Computed values

With PBEsol, we obtain for Mo in Im-3m an atomic volume of 15.4 Å3/atom. Experiment gives it a volume of 15.59 Å³/atom (diffraction).